First-principles data

Crystal & Space group & System & experimental value & Functional & Average volume per atom [Å^3/atom] \\
\hline
CrPCl & P3m1 & - & - & rev-vdW-DF2 & 18.9 \\
Ba₂LaNbO₆ & #225 & - & Ba2LaNbO6 (C2/m): volume 16.10 Å³/atom (diffraction) & GGA-PBE & 16.7 \\
Mg₄SSeTe₂ & #99 & - & - & PET-OMAD-S (machine-learned potential) & 22.5 \\
Na4SiGeO6 & Cm & at 6 GPa & - & PET-OMat-S (machine-learned potential) & 12.7 \\